Calculated properties

| formula | space group | case | method | remark | volume [Å³ per atom] | measured |
|---|---|---|---|---|---|---|
| Ca3AlGaAs4 | C2, No. 5 | - | r2SCAN | - | 24.2 | - |
| CuLi | Pm-3m, No. 221 | - | SevenNet-0 (machine-learned potential) | - | 12.6 | - |
| ZrScAg8 | P4/m, No. 83 | - | rVV10 | - | 18.6 | - |
| Ti2Pd3 | C2/m | - | r2SCAN | - | 15.2 | Ti2Pd3 (Cmcm): volume = 15.33 Å³/atom (diffraction) |
| LaSeAt | R-3m, No. 166 | - | HSE06+D3(BJ) | - | 36.6 | - |
| MgAs2 | I4122, No. 98 | - | r²SCAN+rVV10 | - | 23.9 | - |
| Cd2Zn4SeS5 | P1 | - | PET-MAD-S 1.6 (machine-learned potential) | - | 21.8 | - |
| half-Heusler VFeSb | - | +1.5% uniaxial deformation along [001] | r2SCAN | - | 16.0 | - |
| SrCaAuAl | Amm2, No. 38 | - | r2SCAN | - | 29.3 | - |
| KAuS | Cmcm | - | HSE06 | doubtful: it relaxed to a cell whose proportions differ from the given one's by over 8% | 29.0 | volume = 26.89 Å³/atom (diffraction) |
| SrCu2O2 | I41/amd, No. 141 | biaxial ε_∥ = +0.5%, (001) plane | PET-OMAD-S (machine-learned potential) | - | 14.3 | - |
| Cd3ZnSe3Te | Cm, No. 8 | at 3 GPa | r²SCAN0 | - | 27.0 | - |